DFT results

Q: What does HSE06+D3 give for trigonal Hf₄S₉SeSn in P3m1 (at 8 GPa)?
A: The volume is 19.5 Å³ per atom.

Q: What does r2SCAN meta-GGA give for Hf6CoTe2 in P-62m?
A: The volume is 20.3 Å³ per atom.

Q: What does PET-OMat-S (machine-learned potential) give for tetragonal CrFe₄Pt₁₈V in I4/mmm (remark: not the ground state)?
A: The volume is 14.9 Å³ per atom.

Q: What does MACE-MPA-0 (machine-learned potential) give for trigonal BeMn₂Se₂Te in P3m1 (remark: not the ground state)?
A: The volume is 25.3 Å³ per atom.

Task: estimate the rVV10 result for monoclinic C₅H₁₃Cl₃N₂Zn in P2₁ (at 6 GPa).
Answer: volume 8.8 Å³ per atom
Experiment gives C5H13Cl3N2Zn (P21) at ambient pressure a volume of 11.21 Å³/atom (293 K, diffraction).

Task: estimate the MACE-MPA-0 (machine-learned potential) result for tetragonal Ge₂S₈SiSn in P4̄.
Answer: volume 25.8 Å³ per atom

Task: estimate the SOGGA result for monoclinic CNNa in Cc (at 0.5 GPa).
Answer: volume 15.8 Å³ per atom

Q: What does DFT (PBEsol) give for tetragonal Au₆NiPd in I4/mmm (+1% biaxial strain in the (001) plane)?
A: The volume is 15.9 Å³ per atom.

Task: estimate the r2SCAN meta-GGA result for rhombohedral AlGa₄P₅ in R3m.
Answer: volume 20.3 Å³ per atom

Q: What does PET-OMat-S (machine-learned potential) give for NpP in Pm-3m?
A: The volume is 19.2 Å³ per atom.

Q: What does SevenNet-0 (machine-learned potential) give for rhombohedral Hg₃Se₃Te₄Zn₄ in R3m (+2% biaxial strain in the (0001) plane)?
A: The volume is 30.5 Å³ per atom.

Q: What does DFT (PBEsol) give for tetragonal Mn₄Ni₅ in I4/mmm (remark: not the ground state)?
A: The volume is 11.2 Å³ per atom.

Q: What does DFT (PBEsol) give for orthorhombic Br₈CdCu₄Hg in Amm2?
A: The volume is 26.3 Å³ per atom.

Q: What does DFT (PBEsol) give for tetragonal As₂Ba₂Ca₂O in I4/mmm?
A: The volume is 26.1 Å³ per atom.

Task: estimate the DFT (PBEsol) result for tetragonal SbSe₃Sm₄ in I4/mmm (-1% biaxial strain in the (001) plane).
Answer: volume 27.3 Å³ per atom

Q: What does DFT (PBEsol) give for orthorhombic Ag₂PbSe₃ in Cmc2₁?
A: The volume is 28.0 Å³ per atom.

Task: estimate the DFT-LDA result for monoclinic O₆Si₂Zr in C2.
Answer: volume 14.7 Å³ per atom

Q: What does r2SCAN meta-GGA give for monoclinic Fe₄MnPt₃ in Pm (-2% biaxial strain in the (001) plane)?
A: The volume is 13.4 Å³ per atom.

Task: estimate the PET-OMAD-S (machine-learned potential) result for B2 CoGa in Pm3̄m (+3.6% uniaxial strain along [001]).
Answer: volume 11.5 Å³ per atom
When unstrained CoGa (Pm-3m) is measured, the volume is 11.98 Å³/atom (diffraction).

Q: What does PET-OMat-S (machine-learned potential) give for orthorhombic CuNiPd₂Sn₂ in Immm?
A: The volume is 16.8 Å³ per atom.

Q: What does r2SCAN meta-GGA give for SiGeO4 in P21?
A: The volume is 14.5 Å³ per atom.

Q: What does r2SCAN meta-GGA give for orthorhombic Ca₄STe₄Zn in Immm?
A: The volume is 29.3 Å³ per atom.

Task: estimate the DFT (PBEsol) result for tetragonal BaFeMnP₂ in I4̄m2.
Answer: volume 17.5 Å³ per atom

Task: estimate the SevenNet-0 (machine-learned potential) result for monoclinic AgIn₂LiSe₄ in C2.
Answer: volume 28.0 Å³ per atom

Task: estimate the HSE06 hybrid DFT result for Pb5GeSe3S3 in P4/mmm.
Answer: volume 26.9 Å³ per atom

Task: estimate the DFT (PBEsol) result for monoclinic CuGaO₂ in C2 (C2 order).
Answer: volume 11.4 Å³ per atom
In the lab, CuGaO2 (R-3m) shows a volume of 11.32 Å³/atom (diffraction).

Task: estimate the DFT (PBEsol) result for hexagonal CsFGeO₃Pb in P6̄m2.
Answer: volume 20.7 Å³ per atom

Task: estimate the DFT (PBEsol) result for orthorhombic Ca₂Ga₂O₅ in Ima2.
Answer: volume 12.1 Å³ per atom

Q: What does rVV10 give for orthorhombic O in Cmcm (started as P-1) (remark: doubtful)?
A: The volume is 11.7 Å³ per atom.

Task: estimate the r2SCAN meta-GGA result for monoclinic Al₅As₄InP₂ in Cm.
Answer: volume 22.9 Å³ per atom

Task: estimate the MACE-MPA-0 (machine-learned potential) result for trigonal Cu₂O₃Zn in P3̄m1.
Answer: volume 9.8 Å³ per atom

Q: What does r2SCAN meta-GGA give for tetragonal AgInSn₅ in P4/mmm?
A: The volume is 27.2 Å³ per atom.